## wurtzite ZnS (P63mc)
hybrid DFT (HSE06) results
mean atomic volume: 19.9 A^3/atom
experiment: volume 19.81 Å³/atom (diffraction)

## Lu2Si2O7 (C2/m), Hf substituting for Lu, 1 in 6
vdW-DF-cx results
remark: doubtful: differences from other cells or methods may come from unequal k-meshes, smearings or other settings
maximum spin magnetic moment on a single atom: 0.501 Bohr magnetons

## Hf2Zr3TiN6 (No. 12), Ta_Hf defect, substituted fraction x = 1/6
SOGGA results
remark: doubtful: it includes the strain energy of another functional's geometry
substitution energy E_sub: 1.55 eV

## Co2PtNi4(100) surface (No. 44), thickness t = 3.8 Å
DFT-PBEsol results
DOS within ~0.2 eV of EF: 1.432 states/eV per atom
degree of spin polarisation around EF: -75.11 %
maximum spin magnetic moment on a single atom: 1.979 Bohr magnetons

## V3RuRh4 (Amm2), Ti substituting for V (site 1 of 3), 1 in 12
hybrid DFT (HSE06) results
remark: doubtful: the cells may be in different spin or electronic states, so their differences needn't come from the stated change
substitution energy E_sub: -3.18 eV

## Sr2PdAuIn4 (No. 38)
MACE-MPA-0 (machine-learned potential) results
bulk modulus B: 43 GPa

## Sc2Pd2Pb (No. 127)
DFT (LDA) results
DOS within ~0.4 eV of EF: 0.528 states/eV per atom

## TaGe2 (tantalum digermanide) (No. 153), neutral Va_Ta defect, periodic cell with 27 atoms
r²SCAN+rVV10 results
DOS within ~0.4 eV of EF: 0.314 states/eV per atom